{"compound": "SrAl₂Si₂", "space_group": "P3̄m1, no. 164", "method": "DFT-PBE", "density of states within about 0.4 eV of the Fermi level [states/eV per atom]": 0.125}
{"compound": "GaSb", "space_group": "I-4m2", "system": "(100) surface, 21.8 Å film", "method": "DFT (LDA)", "remark": "doubtful: it includes the strain energy of another functional's geometry", "surface energy [J/m²]": 0.54}
{"compound": "SnSiGe₂", "space_group": "R3m, no. 160", "system": "(112̄0) surface, hydrogen-terminated film, 6.3 Å thick", "method": "DFT (LDA)", "remark": "doubtful: it includes the strain energy of another functional's geometry", "surface energy relative to the bulk and H2 molecules [J/m²]": 0.097}
{"compound": "RbMnTe2", "space_group": "I-4m2", "system": "(100) surface, 8.6 Å film", "method": "AM05", "work function [eV]": 3.73}
{"compound": "B32 lithium aluminide", "system": "(110) surface, 8.9 Å slab", "method": "DFT-PBEsol", "work function [eV]": 4.12}
{"compound": "WSSe", "space_group": "P3̄m1, no. 164", "system": "sheet, 1 ML", "method": "PBE+D3(BJ)", "cleavage energy [J/m²]": 0.57}
{"compound": "Mg7ZnS6SeTe", "space_group": "Cm", "method": "SevenNet-l3i5+D3(BJ) (machine-learned potential)", "bulk modulus [GPa]": 56}
{"compound": "HfWCN", "space_group": "P3m1, no. 156", "system": "neutral C_N defect, relative to the pure elements, supercell of 36 atoms", "method": "DFT-PBE", "defect formation energy [eV]": 1.65}
{"compound": "MgZnBr4", "space_group": "P2/m", "system": "sheet, 2 layers", "method": "PBE+D4", "ionization potential [eV]": 7.07}
{"compound": "ZrOSe", "space_group": "P2₁3, no. 198", "system": "(001) surface, 11.6 Å slab", "method": "SevenNet-0 (machine-learned potential)", "surface energy [J/m²]": 0.95}
{"compound": "antimony tritelluride", "system": "sheet, at an in-plane biaxial strain of -0.5%", "method": "DFT (LDA)", "lattice constant a [Å]": 4.189, "height between the outermost atoms [Å]": 7.357}
{"compound": "B31 manganese monophosphide", "system": "(001) surface, 11.7 Å slab", "method": "DFT (LDA)", "density of states within about 0.2 eV of the Fermi level [states/eV per atom]": 0.722, "spin polarisation near the Fermi level [%]": -20.59, "largest spin moment on one atom [μB]": 2.106}
{"compound": "Ge₂N₂O", "space_group": "Cmc2₁, no. 36", "system": "(010) surface, 8.8 Å slab", "method": "DFT (LDA)", "remark": "doubtful: it includes the strain energy of another functional's geometry", "surface energy [J/m²]": 1.76}
{"compound": "SnSi4Ge5", "space_group": "Cm", "system": "neutral Ge vacancy (site 4 of 5), 30-atom cell", "method": "DFT-PBEsol", "mean outward shift of the defect site's first shell of neighbours [Å]": -0.600, "largest shift of a host atom [Å]": 1.947}
{"compound": "NaAg₄Br₅", "space_group": "C2/m, no. 12", "system": "(100) surface, 12.0 Å slab", "method": "DFT (LDA)", "remark": "doubtful: it includes the strain energy of another functional's geometry", "surface energy [J/m²]": 0.33}
{"compound": "ZrPtSi2", "space_group": "Pmc21", "system": "(010) surface, 20.8 Å film", "method": "DFT-r2SCAN", "remark": "doubtful: it includes the strain energy of another functional's geometry", "surface energy [J/m²]": 2.45}
{"compound": "LaOBiTe₂", "space_group": "P4/nmm, no. 129", "method": "r2SCAN+D4", "remark": "doubtful: it includes the strain energy of another functional's geometry", "energy of formation [eV per atom]": -1.74}
{"compound": "diamond cubic elemental tin", "system": "(311) surface, hydrogen-terminated film, 12.0 Å thick", "experiment": "bulk Sn (Fd-3m): band gap = 0 eV (at an unstated temperature)", "method": "AM05", "calculated smallest direct gap [eV]": 0.450}
{"compound": "Zr₄CN₃", "space_group": "Pm3̄m, no. 221", "method": "PW91", "energy of formation [eV per atom]": -1.62}
{"compound": "Ag2Ga2SeS3", "space_group": "C2", "method": "DFT-PBEsol", "calculated band gap [eV]": 0.77}
{"compound": "alpha-stannous oxide", "system": "sheet, 1 ML", "experiment": "SnO (P4/nmm): ionisation energy = 4.65 eV (film, p-type, measured in air, photoelectron spectroscopy in air)", "method": "DFT (LDA)", "ionization potential [eV]": 5.77}
{"compound": "In₄TeSSe₂", "space_group": "Cm, no. 8", "system": "sheet, 2-layer slab", "method": "PBE+D4", "remark": "doubtful", "ionization potential [eV]": 5.90}
{"compound": "Au₆SbAsS₆", "space_group": "R3, no. 146", "method": "SevenNet-l3i5 (machine-learned potential)", "volume [Å³ per atom]": 23.6}
{"compound": "Cd₂STe", "space_group": "P3m1, no. 156", "method": "DFT-PBEsol", "bulk modulus [GPa]": 48}
{"compound": "In₂Al₂PAs₃", "space_group": "Cm, no. 8", "method": "DFT-PBEsol", "energy of formation [eV per atom]": -0.32}
{"compound": "rock-salt potassium fluoride", "experiment": "band gap = 10.8 eV", "method": "HSE06@PBE", "calculated band gap [eV]": 8.44}
{"compound": "Ti₄Co₄SbAs₃", "space_group": "P4̄3m, no. 215", "method": "DFT-PBEsol", "shear modulus (Hill average) [GPa]": 92.54, "Young's modulus (Hill average) [GPa]": 235.5, "highest zone-centre vibration of the computed cell [cm⁻¹]": 326.8, "energy of mixing from TiCoSb and TiCoAs in the F-43m structure [meV/atom]": 26.32, "Poisson's ratio (Hill average)": 0.272, "longitudinal speed of sound in a polycrystal [km/s]": 6.382}
{"compound": "InGaP₂", "space_group": "R3̄m, no. 166", "system": "neutral v_P defect, 28-atom supercell", "method": "r2SCAN+D3(BJ)", "density of states within about 0.4 eV of the Fermi level [states/eV per atom]": 0.279}
{"compound": "WMoS₂Se₂", "space_group": "Pm, no. 6", "system": "sheet, 2-layer slab", "method": "r2SCAN+D3(BJ)", "mean distance to the nearest neighbour [Å]": 2.444, "height between the outermost atoms [Å]": 9.829, "mean spacing of the layers [Å]": 6.436}
{"compound": "Al₄SnO₈", "space_group": "C2/m, no. 12", "system": "neutral v_Al defect (4-fold site), 26-atom supercell", "method": "DFT-PBEsol", "net spin moment of the cell [μB]": 3, "largest spin moment on one atom [μB]": 0.515}
{"compound": "W₂MoS₆", "space_group": "Cm, no. 8", "system": "sheet, 3-layer slab", "method": "vdW-DF-cx", "calculated smallest direct gap [eV]": 1.489}
{"compound": "HfPt₂SeTe₅", "space_group": "P3m1, no. 156", "system": "P_Te defect (site 4 of 5), 1 out of 20", "method": "PET-OMAD-S (machine-learned potential)", "remark": "doubtful: it includes the strain energy of another functional's geometry", "substitution energy [eV]": 0.44}